AuCu3-type LaBi3 / DFT-PBEsol / mean atomic volume: 30 Å³ per atom
WRuN (R3m) / SevenNet-l3i5 (machine-learned potential) / mean atomic volume: 12 Å³ per atom
NaPCO (R3m) / DFT-PBEsol / mean atomic volume: 21 Å³ per atom
L12 ScGa3 / DFT-PBEsol / mean atomic volume: 17 Å³ per atom; vs measured: volume 17.17 Å³/atom (diffraction)
tetragonal calcium acetylide, under 5 GPa pressure / r2SCAN+D3(BJ) / mean atomic volume: 15 Å³ per atom; vs measured: CaC2 (P-1) at ambient pressure: volume 16.32 Å³/atom (diffraction)
zinc-blende CdSe (F-43m), -1.6% biaxial strain in the (001) plane / DFT-PBEsol / mean atomic volume: 28 Å³ per atom; vs measured: unstrained CdSe (P63mc): volume 28.05 Å³/atom (diffraction)
corundum-type gallium(III) oxide / DFT-PBEsol / mean atomic volume: 10 Å³ per atom; vs measured: Ga2O3 (C2/m): volume 10.44 Å³/atom (273 K, diffraction)
LiGaSi (F-43m) / DFT-PBEsol / mean atomic volume: 17 Å³ per atom; vs measured: volume 18.83 Å³/atom (diffraction)
ordered HgS0.5Te0.5 (P-4m2) / PET-OMAD-S (machine-learned potential) / mean atomic volume: 30 Å³ per atom
AlB2-type tantalum diboride (P6/mmm), under 8 GPa pressure / DFT-r2SCAN / mean atomic volume: 9 Å³ per atom; vs measured: TaB2 (P6/mmm) at ambient pressure: volume 8.98 Å³/atom (diffraction)
AgAl3 (P63/mmc) / PET-OMat-S (machine-learned potential) / mean atomic volume: 18 Å³ per atom
Rb2PtC2 (P-3m1) / DFT-PBEsol / mean atomic volume: 26 Å³ per atom; vs measured: volume 26.08 Å³/atom (diffraction)